Simulation summary

Al2InN3 (P3m1)
functional: GGA-PBEsol
average volume per atom: 12 Å^3/atom

CaO6PbTi2 (Amm2)
functional: GGA-PBE
average volume per atom: 13 Å^3/atom

GaIn3N4 (P63mc)
functional: GGA-PBEsol
average volume per atom: 14 Å^3/atom

AlLaO3 (Imma)
functional: SevenNet-l3i5 (machine-learned potential)
average volume per atom: 11 Å^3/atom
experiment: AlLaO3 (Pm-3m): volume 11.08 Å³/atom (diffraction)

Bi2O2ICl (Pmn21)
functional: MACE-MPA-0+D3(BJ) (machine-learned potential)
average volume per atom: 22 Å^3/atom

matlockite-type FISr
functional: PBE+D3(BJ)
remark: doubtful: it relaxed to a cell whose proportions differ from the given one's by over 8%
average volume per atom: 27 Å^3/atom

CoSb3 skutterudite
functional: SevenNet-0 (machine-learned potential)
average volume per atom: 24 Å^3/atom
experiment: volume 23.05 Å³/atom (diffraction)

SiSn (P63mc)
functional: GGA-PBEsol
average volume per atom: 27 Å^3/atom

PbFCl-type LaOI (P4/nmm)
functional: GGA-PBE
average volume per atom: 29 Å^3/atom
experiment: volume 26.12 Å³/atom (diffraction)

B2 AlNi (Pm-3m)
functional: r2SCAN meta-GGA
average volume per atom: 12 Å^3/atom
experiment: volume 11.96 Å³/atom (diffraction)

B27 SiTi
functional: PET-OMat-S (machine-learned potential)
average volume per atom: 15 Å^3/atom

VWZr (Imma)
functional: rev-vdW-DF2
average volume per atom: 17 Å^3/atom

AsB3O6 (C2), +3% uniaxial strain along [001]
functional: DFT-LDA
average volume per atom: 11 Å^3/atom

Fe2CuNi5 (Pmmm), +1% biaxial strain in the (001) plane
functional: GGA-PBE
average volume per atom: 11 Å^3/atom

hcp Ni, (11-20) biaxial strain, ε = -2.4%
functional: CHGNet 0.3.0 (machine-learned potential)
average volume per atom: 11 Å^3/atom
experiment: unstrained Ni (Fm-3m): volume 10.94 Å³/atom (diffraction)

Ba2BiNbO6 (P4/mmm)
functional: MACE-MPA-0 (machine-learned potential)
average volume per atom: 16 Å^3/atom

GaInSeTe (Ima2), +2% uniaxial strain parallel to [100]
functional: MACE-MPA-0 (machine-learned potential)
average volume per atom: 30 Å^3/atom

pyrochlore La2O7Sn2, (001) biaxial strain, ε = -4.5%
functional: PET-MAD-S 1.6+D3(BJ) (machine-learned potential)
average volume per atom: 13 Å^3/atom

BaMn2O6Sr (P-6m2), treated as non-magnetic
functional: GGA-PBEsol
average volume per atom: 12 Å^3/atom

WC-type NTa, (0001) biaxial strain, ε = -1.5%
functional: PET-MAD-S 1.6 (machine-learned potential)
average volume per atom: 10 Å^3/atom
experiment: unstrained NTa (P-6m2): volume 10.78 Å³/atom (diffraction)

Se (P3121), -1% uniaxial strain parallel to [0001]
functional: PBE+D3(BJ)
average volume per atom: 24 Å^3/atom
experiment: unstrained Se (P3221): volume 27.10 Å³/atom (diffraction)

La2Ru6InSi3 (Pmm2), +3% uniaxial strain along [001]
functional: MACE-MPA-0 (machine-learned potential)
remark: doubtful: it relaxed to a cell whose proportions differ from the given one's by over 8%
average volume per atom: 18 Å^3/atom

wurtzite AlN (P63mc)
functional: DFT-LDA
average volume per atom: 10 Å^3/atom
experiment: volume 10.43 Å³/atom (diffraction)

AuBr6Cs2Sb (P4/mmm)
functional: PET-MAD-S 1.6 (machine-learned potential)
average volume per atom: 36 Å^3/atom